Calculated properties

CrCuSe₂ (R3m, No. 160) by r2SCAN → a-axis length 3.724 Å, cell length c 19.07 Å [measured: a = 3.677, c = 19.38 Å (X-ray powder diffraction)]
Cu₂SrSb₂ (Cmme, No. 67), Ag_Cu (5-fold site), 1 in 12 by PBE → a-axis length 6.511 Å, length of lattice vector b 6.531 Å, cell length c 10.98 Å, mean dopant–neighbour distance over the 5 closest atoms 2.843 Å, change in average atomic volume 1.470 %
Au₄LaRbO₈ (I4̄, No. 82) by PBEsol → a-axis length 6.286 Å, cell length c 10.19 Å
AlGaN₂, thin film exposing the (112̄0) face, about 8 Å thick by PBE → a-axis length 5.143 Å, length of lattice vector b 5.493 Å, avg. NN distance r_NN 1.871 Å, distance between the outermost atomic planes 6.463 Å
VSi2 (P3112) by r2SCAN → a-axis length 4.532 Å, cell length c 6.321 Å
Zn₂CdMgO₄ (Cm, No. 8) by PBEsol → a-axis length 12.14 Å, length of lattice vector b 3.326 Å, cell length c 5.785 Å, crystal density 5.343 g/cm^3, avg. NN distance r_NN 1.994 Å, β (conventional cell) 118.1 deg
SiC (Cm, No. 8), Sb_Si (site 4 of 6), 16.7% Sb by PBEsol → a-axis length 16.47 Å, length of lattice vector b 3.136 Å, cell length c 5.566 Å, mean dopant–neighbour distance over the 2 closest atoms 2.121 Å, change in average atomic volume 6.744 %
Si₃Ge₂C₃ (Cmm2, No. 35), P_Si (next to 3 C and 1 Si), 8.33% P by PBE → a-axis length 6.684 Å, length of lattice vector b 6.789 Å, cell length c 4.779 Å, mean dopant–neighbour distance over the 4 closest atoms 1.968 Å, change in average atomic volume -0.556 %
damiaoite (In₂Pt) by PBE → a-axis length 6.460 Å, crystal density 10.46 g/cm^3, avg. NN distance r_NN 2.797 Å, separation of the closest pair of atoms 2.797 Å [measured: a = 6.366 Å (cubic), density 10.94 g/cm³ (damiaoite, given as specific gravity)]
Re₃MoS₄Te₄ (R3m, No. 160) by r2SCAN → a-axis length 7.142 Å, cell length c 17.84 Å
KNaLi6Pb2O8 (P1), Ag substituting for Li (site 5 of 6), 1 in 12 by r2SCAN → a-axis length 5.886 Å, length of lattice vector b 6.075 Å, cell length c 6.846 Å, mean dopant–neighbour distance over the 4 closest atoms 2.283 Å, change in average atomic volume 2.801 %
BiSbSeTe2, sheet by PBE → a-axis length 4.284 Å, distance between the outermost atomic planes 7.199 Å
TlBaSiH (P3m1, No. 156) by PBEsol → a-axis length 4.518 Å, cell length c 5.234 Å
Ga₈Te₄Se₃S (P3m1, No. 156) by PBE+D3(BJ) → a-axis length 3.918 Å, cell length c 32.26 Å
NbTaAl₂O₈ (Pnc2, No. 30), W_Ta, 1 in 4 by r2SCAN → a-axis length 4.751 Å, length of lattice vector b 4.473 Å, cell length c 11.30 Å, mean dopant–neighbour distance over the 6 closest atoms 1.980 Å, change in average atomic volume -0.174 %
B2 ScRu (Pm-3m) by r2SCAN → a-axis length 3.193 Å [measured: a = 3.203 Å (CsCl type)]
Sn₂SiGe₃ (P3m1, No. 156), Ga_Sn (next to 3 Ge and 1 Si), 1 in 8 by r2SCAN → a-axis length 4.160 Å, cell length c 10.27 Å, mean dopant–neighbour distance over the 4 closest atoms 2.441 Å, change in average atomic volume -2.183 %
Ga₂In₃As₃Sb₂ (R3m, No. 160) by r2SCAN → a-axis length 4.329 Å, cell length c 53.17 Å, crystal density 5.498 g/cm^3, avg. NN distance r_NN 2.606 Å, separation of the closest pair of atoms 2.460 Å
GaIn₃GeTe₅ (C2, No. 5), Bi_Te (site 5 of 5), 1 in 15 by r2SCAN → a-axis length 7.467 Å, length of lattice vector b 21.64 Å, cell length c 4.342 Å, mean dopant–neighbour distance over the 6 closest atoms 3.023 Å, change in average atomic volume 0.065 %
TiSi (Cmmm, No. 65) by r2SCAN → a-axis length 3.652 Å, length of lattice vector b 4.146 Å, cell length c 3.810 Å
Li2MgBi (P4/mmm), Pb substituting for Bi, 1 in 8 by r2SCAN → a-axis length 4.354 Å, cell length c 4.403 Å, mean dopant–neighbour distance over the 12 closest atoms 3.089 Å, change in average atomic volume -0.095 %
ZrSiO₄, thin film exposing the (001) face, about 13 Å thick by PBEsol → a-axis length 4.734 Å, avg. NN distance r_NN 1.735 Å, distance between the outermost atomic planes 12.16 Å
Ge₃Si₅ (Cm, No. 8), Ga_Si (site 3 of 5), 1 in 20 by LDA → a-axis length 14.44 Å, length of lattice vector b 3.873 Å, cell length c 6.675 Å, change in average atomic volume 0.424 %
Ga2AlSbAs2 (Cm), Ge substituting for As (next to 1 Al and 3 Ga), 25% Ge by r2SCAN → a-axis length 13.68 Å, length of lattice vector b 4.086 Å, cell length c 5.907 Å, mean dopant–neighbour distance over the 4 closest atoms 2.447 Å, change in average atomic volume 0.275 %
PtSrGe₃ (I4mm, No. 107) by PBEsol → a-axis length 4.482 Å, cell length c 10.10 Å, crystal density 8.200 g/cm^3, avg. NN distance r_NN 2.649 Å, separation of the closest pair of atoms 2.460 Å [measured: a = 4.486, c = 10.136 Å (BaNiSn3 type, powder, X-ray Rietveld refinement)]
PdCu3 (R-3m), under -1% of biaxial strain in the (111) plane by PBEsol → a-axis length 5.117 Å, cell length c 6.382 Å
NiCoSi₄ (P4/mmm, No. 123) by PBEsol → a-axis length 3.774 Å, cell length c 5.324 Å, crystal density 5.036 g/cm^3, avg. NN distance r_NN 2.301 Å, separation of the closest pair of atoms 2.296 Å
MoW₆N₇ (P6̄m2, No. 187) by r2SCAN → a-axis length 2.852 Å, cell length c 20.23 Å
TiMoN2 (P-6m2) by LDA → a-axis length 2.826 Å, cell length c 5.491 Å
AlIn₂NSb₂ (I4̄m2, No. 119) by PBEsol → a-axis length 4.135 Å, cell length c 17.83 Å, crystal density 5.601 g/cm^3, avg. NN distance r_NN 2.453 Å, separation of the closest pair of atoms 2.289 Å
AlOs₂W (Fm3̄m, No. 225), Si_Al, 1 in 8 by PBE → a-axis length 6.160 Å, mean dopant–neighbour distance over the 8 closest atoms 2.585 Å, change in average atomic volume -0.078 %
WMo3Te8 (Pm) by r2SCAN+D3(BJ) → a-axis length 6.304 Å, length of lattice vector b 3.493 Å, cell length c 14.11 Å